Simulation summary

Compound  Symmetry  Case  Theory  Remark  Result  experiment
GeSb2Se4  I-4m2  -  r2SCAN  -  ΔEf -0.14 eV atom⁻¹  -
InGaO3  Cm  -0.8% uniaxial strain along [001]  r2SCAN  -  directionally averaged hole effective mass (harmonic mean) 1.853 mₑ; strain energy 0.370 meV per atom; uniaxial stress (tension positive) -1.207 GPa  -
PbTiBr6  -  nanosheet, +1.6% uniaxial strain along the shortest lattice vector  LDA  -  directionally averaged hole effective mass (harmonic mean) 0.918 mₑ; strain energy 0.161 meV per atom; in-plane uniaxial stress (+ tensile, − compressive) 0.083 N/m  -
SiC  P63mc  +1.6% biaxial strain in the (0001) plane  RPBE  -  calculated Eg^dir 3.125 eV  unstrained SiC (3C, F-43m): smallest direct gap 6.0 eV (298 K)
In4Se3S  P3m1  -  rev-vdW-DF2  -  cell volume per atom 29.1 Å³/atom  -
omega-phase titanium  -  -  PET-OMat-S (machine-learned potential)  -  Debye temperature derived from elastic moduli 472.4 K  Ti (P63/mmc): Debye temperature 430 K (approximate)
HfZrCSe  R3m  biaxial ε∥ = -1.2%, (0001) plane  PBEsol  -  strain energy 4.661 meV per atom; half-trace of the in-plane stress tensor (compression negative) -3.873 GPa  -
silicon(IV) oxide (SiO2)  P2_12_12_1  -  PBEsol  -  lowest ω_opt(Γ) (< 0 if imaginary) 27.47 cm⁻¹; average ε∞ 2.255; mean long-wavelength refractive index 1.502  SiO2 (amorphous): electronic permittivity 2.1; SiO2 (amorphous, fused quartz): refractive index 1.46 (visible)
B2 TaRu  -  -  optB88-vdW  -  calculated band gap Eg 0.00 eV  -
LiAsF6  R-3  -  PBEsol  -  cell volume per atom 14.1 Å³/atom  -
Cd2SeTe  R3m  biaxial ε∥ = +2%, (0001) plane  r2SCAN+rVV10  -  cell volume per atom 32.1 Å³/atom  -
AgCu2Sn  Pmn2_1  under biaxial strain of +1% in the (001) plane, other dimensions fixed  PBEsol  doubtful  strain energy 2.145 meV per atom  -
B2 PdLi  -  -  LDA  -  density of states within about 0.2 eV of the Fermi energy 0.350 states/eV per atom; Fermi velocity averaged over the Fermi surface 7.564 10⁵ m/s  -
barium iron tantalate (Ba2FeTaO6)  P4/mmm  -  MS2  not the ground state  magnetic moment per atom 0.22 μ_B/atom  -
SnGeBi4Te8  C2/m  -0.75% biaxial strain in the (001) plane  PBEsol  -  calculated band gap Eg 0.00 eV  -
CdHg4S5  I-4m2  +4.5% strain applied along the [110] axis  Stillinger-Weber (force field)  -  cell volume per atom 25.4 Å³/atom  -
SnZnS2  P-6m2  constrained to the PbZnS2 lattice  HSE06@PBE  -  calculated Eg^dir 1.976 eV  -
Ba2BiNbO6  P4/mmm  -  PET-OMAD-S (machine-learned potential)  -  cell volume per atom 15.6 Å³/atom  -
metallic silver (Ag)  C2/m  biaxial ε∥ = -1.2%, (001) plane  PBE  -  cell volume per atom 17.6 Å³/atom  unstrained Ag (Fm-3m): volume 16.87 Å³/atom (diffraction)
InGaSeTe  -  sheet  PBEsol  -  CBM effective mass 0.14 mₑ  -
Ni2InSb  Pmn2_1  +1% strain applied along the [100] axis  PBE  -  unit-cell parameter a 3.837 Å; b 6.058 Å; c 5.888 Å; mass density 8.589 g/cm^3; avg. NN distance rNN 2.569 Å; d_min(Sb–first shell) 2.502 Å  -
Cd2I3Cl  R-3m  biaxial ε∥ = +0.8%, (0001) plane  vdW-DF-cx  -  strain energy 0.726 meV per atom; half-trace of the in-plane stress tensor (compression negative) 0.432 GPa  -
Cs2CoSe2  Ibam  biaxial ε∥ = +1.6%, (100) plane  PBEsol  not the ground state  maximum distance from Co to its first-shell neighbors 2.409 Å; lattice strain perpendicular to the (100) planes -1.241 %  -
zirconium(IV) selenide (ZrSe2)  -  nanosheet  r2SCAN  -  CBM effective mass 0.42 mₑ  -
YAl3B2N6  P3m1  -  HSE06  -  calculated band gap Eg 3.40 eV  -
Na2LiS3  Amm2  biaxial ε∥ = +1%, (001) plane  RPBE  -  directionally averaged hole effective mass (harmonic mean) 0.932 mₑ  -
BaSrHf2O6  P4/mmm  -  PBEsol  -  CBM effective mass 0.46 mₑ  -
Cd4Mn2S3Se3  P3m1  -  PBEsol0  -  calculated band gap Eg 2.05 eV  -
indium(II) sulfide (InS)  Fm-3m  constrained to the InSe lattice  revPBE+D3(BJ)  -  density of states within about 0.2 eV of the Fermi energy 0.541 states/eV per atom; Fermi velocity averaged over the Fermi surface 7.059 10⁵ m/s  -
Ge2ZrTiO6  Pmm2  pressure: 12 GPa  HSE03  -  calculated band gap Eg 2.10 eV  -
WIrCoNi  Pmmm  -  TPSS  -  cell volume per atom 12.6 Å³/atom  -
dibismuth tritelluride (Bi2Te3)  R-3m  biaxial ε∥ = -1.5%, (0001) plane  HSE06@PBE  -  calculated band gap Eg 0.60 eV  unstrained Bi2Te3 (R-3m): band gap 0.13 eV (298 K)